Crystal, Symmetry, Case, Functional, Average volume per atom [Å3/atom], experiment
chalcostibite CuSbS2, Pnma, -1% uniaxial strain along [001], r2SCAN, 20.9, unstrained CuSbS2 (Pnma): volume = 20.70 Å³/atom (diffraction)
Y2NiAuC, P4/mmm, -, MACE-MPA-0 (machine-learned potential), 18.5, -
ordered In0.8Ga0.2As0.6Sb0.4, "R3m, no. 160", -, PBEsol, 29.6, -
CsRbCd2P2, P4mm, -0.8% biaxial strain in the (001) plane, r2SCAN, 28.8, -